Crystal; Space group; System; Functional; Remark; Result; experiment
BeZn3S3Se; P3m1; neutral Se-on-S antisite (site 2 of 3), 32-atom cell, from the pure elements; MACE-MPA-0 (machine-learned potential); -; formation energy 0.32 eV; -
Al3In2BN6; P1; -; PBE+D3(BJ); doubtful: it includes the strain energy of another functional's geometry; energy of mixing from AlInN2 and AlBN2 in the Cm structure 37.95 meV/atom; -
In3GaTe4; Cmcm; -; r2SCAN; -; volume 32.8 Å³ per atom; -
ZrCd2; Fd-3m; substitutional silver on the cadmium site (AgCd), 1/16 substitution; PBE; -; substitution energy 0.15 eV; -
Cd2HgZn2Se5; Cm; -; HSE06@PBE; -; calculated band gap 1.08 eV; -
KFe2As2; I4/mmm; -; AM05; -; "density of states within about 0.2 eV of the Fermi level 0.867 states/eV per atom; spin polarisation near the Fermi level -66.30 %; largest spin moment on one atom 0.819 μB"; -
Li4Si2PN3; Amm2; -; PET-OMat-S (machine-learned potential); -; formation energy -0.30 eV per atom; -
NiBr2; -; substitutional sulfur on the bromine site (SBr) in a sheet, 1/24 substitution; LDA; -; work function 5.76 eV; -
WMoN2; P3m1; substitutional hafnium on the tungsten site (HfW) (site 2 of 2), 1/8 substitution; PBE; doubtful; substitution energy -2.53 eV; -
BiSbSTe2; R3m; sheet, 1 layer; PBE+D3(BJ); doubtful; ionization energy 5.09 eV; -
GeSi2N4; P21/m; -; PBE0@PBE; -; calculated band gap 5.94 eV; -
SnGeSi6O16; C2; -; RPBE; -; "hole mass (harmonic mean over directions) 3.284 m_e; energy of mixing from GeSi3O8 and SnSi3O8 in the C2 structure 1.712 meV/atom"; -
wurtzite ZnTe; P63mc; (10-10) surface, 3.8 Å film; GLLB-SC; -; calculated smallest direct gap 3.370 eV; ZnTe (P63mc): band gap 2.3 eV (nanostructure, micro-photoluminescence of single nanowires at room temperature)
Ni3S4; I41/amd; neutral Ni vacancy (4-fold site), 28-atom cell; LDA; -; density of states within about 0.4 eV of the Fermi level 0.598 states/eV per atom; -
Ti3MoSi2C6(100) surface; C2; slab thickness = 9.7 Å; r2SCAN+D3(BJ)-ATM; -; surface energy 1.73 J/m²; -
RbLuOS(11-20) surface; R3m; slab thickness = 3.7 Å; PBE; -; "mean distance to the nearest neighbour 2.376 Å; distance between the film's outermost nuclei 2.902 Å; shortest distance between two atoms 2.056 Å"; -
GeBi2Te4; R-3m; two-dimensional structure, number of layers: 2; r2SCAN+rVV10; -; hole mass (harmonic mean over directions) 0.257 m_e; -
CaMg2Bi2; P-3m1; (0001) surface, 15.2 Å film; PBEsol; -; electron affinity 3.14 eV; -
MgLiP(10-10) surface; P-62m; slab thickness = 5.7 Å; RPBE; -; ionization energy 3.85 eV; -
Sc3InN4; C2/m; Al substituting for In, 1 in 4; LDA; doubtful: it includes the strain energy of another functional's geometry; substitution energy -2.66 eV; -
LiOH; P4/nmm; two-dimensional structure, 1 layer thick; LDA; -; ionization energy 5.24 eV; -
vacancy-ordered double perovskite Cs2MoCl6; Fm-3m; -; PBE; -; "density of states within about 0.2 eV of the Fermi level 0.768 states/eV per atom; spin polarisation near the Fermi level 100 %; largest spin moment on one atom 1.337 μB"; -
Sr2Pd4BiAsP2; Amm2; -; SCAN; -; volume 20.2 Å³ per atom; -
Cd3SeTe2; P3m1; (11-20) surface, 4.6 Å film; GLLB-SC; -; calculated band gap 3.27 eV; -
beta-Si3N4; -; substitutional carbon on the nitrogen site (CN) (site 2 of 2), 1/24 substitution; PBE; -; "net spin moment of the cell 0.999 μB; largest spin moment on one atom 0.358 μB"; -
ZrTi3O8; C222; -; PBE; -; mean distance from Zr to its 6 nearest neighbours 2.081 Å; -
GaAlN2; C222; neutral Al vacancy, under -1.5% of biaxial strain in the (110) plane ({100} on the underlying cubic axes), 32-atom cell; PBEsol; -; "mean outward shift of the defect site's first shell of neighbours 0.198 Å; largest shift of a host atom 0.198 Å"; -
TiTaNb2N4; P3m1; neutral missing titanium atom (VTi), (0001) biaxial strain ε = +1.5%, 32-atom cell, relative to the pure elements; PBE; doubtful: it includes the strain energy of another functional's geometry; formation energy 2.76 eV; -
Ga(001) surface; Cmce; slab thickness = 11.6 Å; PBE; doubtful; density of states within about 0.2 eV of the Fermi level 0.254 states/eV per atom; -
cooperite (PtS); -; (101)-oriented surface, slab thickness = 12.1 Å; LAK; doubtful: it includes the strain energy of another functional's geometry; surface energy 0.88 J/m²; -
PbZrS2F2; P4mm; -; HSE06@PBE; -; calculated band gap 2.55 eV; -
MnRhP4; P2/m; (110) surface, 9.7 Å film; PBE+rVV10L; doubtful; work function 5.08 eV; -